DFT results

- C2Si3 (Cm): r2SCAN meta-GGA volume 11.9 Å³/atom
- Cu2CdGeSeS3 (P1): r2SCAN meta-GGA volume 20.6 Å³/atom
- MgZnS2 (P3m1), +2% uniaxial strain along [1-100]: PET-MAD-S 1.6 (machine-learned potential) volume 21.3 Å³/atom
- tetragonal ZrO2, at 20 GPa: SCAN+rVV10 volume 10.3 Å³/atom; vs experimental value: ZrO2 (P42/nmc) at ambient pressure: volume = 11.16 Å³/atom (diffraction)
- Cu4SnPbSe6 (Cm): HSE06 hybrid DFT volume 24.0 Å³/atom
- BaSn2I6 (R-3m): rVV10 volume 44.2 Å³/atom
- CaAgAl4 (F-43m): DFT-LDA volume 18.6 Å³/atom
- Sn4S3Se (Pmmm): PET-OMat-S (machine-learned potential) volume 25.7 Å³/atom
- Ca2RuGa3 (R-3m): PET-OMat-S (machine-learned potential) volume 19.4 Å³/atom
- HfAs (P4/nmm): DFT (PBEsol) volume 19.1 Å³/atom
- Ga2Al3P2Sb3 (R3m): r2SCAN meta-GGA volume 25.5 Å³/atom
- NbVMo (P3m1): r2SCAN+SOC volume 15.6 Å³/atom
- ReFePt (P3m1): HSE06 hybrid DFT (remark: not the ground state; doubtful) volume 14.3 Å³/atom
- BaIn2O4 (Fd-3m), at 6 GPa: MACE-MPA-0 (machine-learned potential) volume 16.1 Å³/atom; vs experimental value: BaIn2O4 (P21/c) at ambient pressure: volume = 14.68 Å³/atom (diffraction)
- zincblende MgS: MACE-MPA-0 (machine-learned potential) volume 23.2 Å³/atom; vs experimental value: MgS (Fm-3m): volume = 17.61 Å³/atom (diffraction)
- Sr2ZnAl7 (P-4m2): mBEEF volume 21.9 Å³/atom
- Ti6VMoC4 (R3m): SOGGA volume 12.4 Å³/atom
- BaCdH2O2At2 (Cm): HSE06 hybrid DFT volume 25.9 Å³/atom
- Sc3AsS2Se4 (Cm), +0.75% uniaxial strain along [010]: MACE-MPA-0+D3(BJ) (machine-learned potential) volume 21.7 Å³/atom
- BaIrNiCu (R3m), +0.8% biaxial strain in the (0001) plane: HISS volume 21.0 Å³/atom
- NbNi (P4/mmm): DFT (PBEsol) volume 13.7 Å³/atom
- GaAl3N3As (Pm): PET-OMAD-S (machine-learned potential) volume 13.1 Å³/atom
- LiLa2NbO6 (P2_1/c): r2SCAN meta-GGA volume 12.9 Å³/atom
- MgLuZn (P-62m): r2SCAN-L volume 21.1 Å³/atom